Within RPBE, orthorhombic NbSi₂O₆ (space group C222) is found to have a density of states within about 0.2 eV of the Fermi energy of 0.347 states/eV per atom. Within PBE+D3, AlB5N6 (space group P-62m) (-1.5% uniaxial strain along [1-100]) (remark: doubtful) is found to have a me* of 1.00 m0. cubic AgAl₃ (space group Pm-3m) was studied in PBEsol, where its density of states within about 0.2 eV of the Fermi energy equals 0.344 states/eV per atom, its mean Fermi velocity ⟨vF⟩ equals 12.88 10⁵ m/s, its GH equals 22.82 GPa, its polycrystalline Young's modulus (Hill) equals 63.21 GPa, its elastic tensor component C11 equals 152.2 GPa and its elastic tensor component C12 equals 61.54 GPa. Within rev-vdW-DF2, H3TeCCl3 (space group P21/c) (-1% uniaxial strain along [010]) is found to have an elastic strain energy of 0.102 meV per atom and a stress along the uniaxial loading direction (positive for tension) of -0.088 GPa. Within PBEsol, orthorhombic HgZn₂Se₃ (space group Immm) is found to have a formation energy of -0.28 eV atom⁻¹. Within PBEsol, monoclinic HfGe₂Si₃N₈ (space group Cm) (ε_[001] = +0.8%, uniaxial) is found to have a me* of 0.37 m0. Within LAK, rock-salt ScN (space group Fm-3m) is found to have a cell volume per atom of 11.6 Å3/atom. When ScN (Fm-3m) is measured, the volume is 11.46 Å³/atom (diffraction). monoclinic SiS₂ (space group P2₁/c) was studied in r2SCAN+D3(BJ) (remark: doubtful: it includes the strain energy of another functional's geometry), where its ΔE relative to Ibam equals -6.82 meV per atom. Within PBEsol, PtS (space group P42/mmc) (+1% biaxial strain in the (001) plane) is found to have a lowest zone-center optical phonon frequency (negative if imaginary) of 107.1 cm⁻¹. Within PBEsol, hexagonal ordered Ta₀.₅Nb₀.₅N (space group P-6m2) (under biaxial strain of -2.4% in the (0001) plane) is found to have an out-of-plane strain normal to (0001) of 0.951 %. Within PBE, orthorhombic Rb₂FCl (space group Pma2) (ε_[100] = -0.5%, uniaxial) is found to have a cell volume per atom of 33.0 Å3/atom. monoclinic InGa₂Al₃Sb₆ (space group Cm) was studied in PBEsol, where its harmonic mean of the directional hole effective masses equals 0.084 m0. Within r2SCAN+rVV10, orthorhombic ordered Mg₀.₅Zn₀.₅O (space group Pmn2₁) (ε_[001] = -1.6%, uniaxial) is found to have an elastic strain energy of 0.975 meV per atom and a stress along the uniaxial loading direction (positive for tension) of -1.609 GPa. Within WC, orthorhombic Hf₂TiWSi₄ (space group Pmmm) (external pressure of 12 GPa) is found to have a density of states within about 0.2 eV of the Fermi energy of 0.522 states/eV per atom. Mn7PbO12 (space group Im-3) was studied in r2SCAN, where its largest on-site spin moment equals 3.880 Bohr magnetons. When Mn7PbO12 (R-3) is measured, the ordered moment is 3.64 μB (for Mn, the largest of three sites' main Fourier components, at 1.5 K, by neutron diffraction, on a powder). Au2CdGeSe4 (space group I-42m) was studied in LDA, where its cell volume per atom equals 25.6 Å3/atom. A free-standing 2D crystal of Sb₂S₃ was studied in LDA, where its EA equals 5.32 eV. Within PBEsol, tetragonal SrTiN₂ (space group P4/nmm) (external pressure of 15 GPa) (remark: without LO-TO splitting) is found to have a highest Γ-point phonon frequency of 878 cm⁻¹. hexagonal Cs₃Fe₂ZnF₉ (space group P6₃/mmc) was studied in PBE+U, where its largest on-site spin moment equals 3.780 Bohr magnetons. Within PBE, Co5Cu (space group P-6m2) (-3% biaxial strain in the (0001) plane) is found to have an out-of-plane strain normal to (0001) of 1.806 %. A free-standing 2D crystal of ReSSe was studied in PBE, where its work function equals 4.39 eV. trigonal Na₂F (space group P-3m1) was studied in PET-MAD-S 1.6 (machine-learned potential), where its cell volume per atom equals 19.8 Å3/atom. trigonal ordered In₀.₅Al₀.₅Sb (space group P3m1) (+2% strain along the [11-20] axis, no transverse cell relaxation) was studied in PBEsol (remark: without LO-TO splitting), where its highest Γ-point phonon frequency equals 300 cm⁻¹. hexagonal AgAl (space group P-6m2) (under biaxial strain of +1% in the (0001) plane) was studied in PBEsol, where its lattice parameter a equals 2.947 angstrom, its cell parameter along the c axis equals 4.346 angstrom, its D_calc equals 6.849 g/cm³, its nearest-neighbor distance averaged over all atoms equals 2.760 angstrom, its shortest Al–neighbor distance in the first coordination shell equals 2.760 angstrom and its distance from aluminum to the furthest atom in its first coordination sphere equals 2.947 angstrom.